First-principles data

formula	space group	system	theory	remark	result	observed
ScIn3Se4Te2	Cm	-	rev-vdW-DF2	-	crystallographic density D_x 5.428 g/cm³; mean distance to the closest neighbouring atom 2.692 angstrom; unit-cell edge length a 19.73 angstrom; length of lattice vector b 4.141 angstrom; c-axis lattice parameter 7.232 angstrom; conventional-cell β 96.03 °	-
Ba6NiAu	P-31c	+2.25% shear strain between [1-100] and [0001]	DFT-r2SCAN	-	calculated energy gap 0.00 eV	-
AuZn2	Immm	-	optB88-vdW	doubtful: it relaxed to a cell whose proportions differ from the given one's by over 8%	heat of formation -0.18 eV atom⁻¹	-
ordered W0.5Mo0.5Se0.75Te1.25	P3m1	-3% biaxial strain in the (0001) plane	r²SCAN+rVV10	-	lattice strain perpendicular to the (0001) planes 1.528 %	-
Pt3Al4	R-3m	-	DFT-HSE06	-	average DOS within approximately ±0.2 eV of the Fermi level 0.272 states/eV per atom	-
GeSiC	I-4m2	-	OFR2	-	calculated energy gap 0.00 eV	-
SnGeSSe3	P3m1	-	HSE06+D3	-	calculated direct band gap 1.077 eV	-
Fe2CoGe	F-43m	+2% biaxial strain in the (110) plane	DFT-PBEsol	-	orbital moment m_orb of the most strongly magnetic element 0.035 Bohr magnetons; elastic strain energy 10.49 meV/atom; average in-plane stress (tensile positive) 7.181 GPa	-
Ti4NiAg	P4/mmm	-1% biaxial strain in the (110) plane	rev-vdW-DF2	-	average DOS within approximately ±0.2 eV of the Fermi level 0.692 states/eV per atom	-
C11H24Cl6In2Te2	P-1	-	rVV10	-	volume per atom 13.2 Å³ per atom	-
Ca3HfSnO7	I4mm	-	DFT-r2SCAN	-	conduction-band effective mass 0.43 m_0	-
ordered In0.125Ga0.375Al0.5N	P3m1	+2.25% uniaxial strain along [0001], other dimensions held	DFT-r2SCAN	-	harmonic mean of the directional hole effective masses 0.778 m_0; elastic strain energy 6.849 meV/atom; axial stress under uniaxial loading (tensile positive) 8.619 GPa	-
RbK2FeF6	P21/c	-	DFT-r2SCAN	-	calculated E_g sampled on the k-grid (possibly larger than the full-zone gap, set to 0 when less than 0.1 eV) 2.85 eV	-
VNi2Te6	C2/m	-	HSE12s	-	total magnetic moment per atom 0.23 Bohr magnetons per atom	-
Mn4Rh4Ir3PtSi4	P-43m	-	DFT-HSE06	-	calculated energy gap 0.00 eV	-
BaPtCdGa2	I-4m2	-2.25% uniaxial strain along [110]	DFT-r2SCAN	doubtful	c-axis lattice parameter 11.03 angstrom	-
KCN	Cc	at 2 GPa	DFT-PBEsol	-	median ħω of optical transitions 10.05 eV	-
ordered Ba1.5Ca0.5Ti2O5	I4/mmm	on the lattice of Ba3EuTi4O10	DFT-r2SCAN	-	ν_VRH 0.285; speed of sound (longitudinal, polycrystalline) 6.402 km s⁻¹; S-wave velocity of the polycrystalline material 3.510 km s⁻¹; Θ_D (elastic) 482.2 K	-
CoRu2Au	P4/mmm	-	DFT-PBEsol	-	volume per atom 13.4 Å³ per atom	-
Pd2As	Cmc21	-	PET-MAD-S 1.6 (machine-learned potential)	-	volume per atom 15.6 Å³ per atom	volume = 14.98 Å³/atom (diffraction)
Ni2P	I4/mcm	-	HSE12s	-	calculated energy gap 0.00 eV	Ni2P (P-62m): band gap = 0 eV (metallic, no gap)
KLaHf2O6	Amm2	-	DFT-r2SCAN	-	heat of formation -3.65 eV atom⁻¹	-
SiBi4Te7	P-3m1	-1.5% biaxial strain in the (0001) plane	GFN1-xTB (tight binding)	-	volume per atom 28.2 Å³ per atom	-
Ta4Nb5	P-3m1	-	DFT-r2SCAN	-	heat of formation 0.00 eV atom⁻¹	-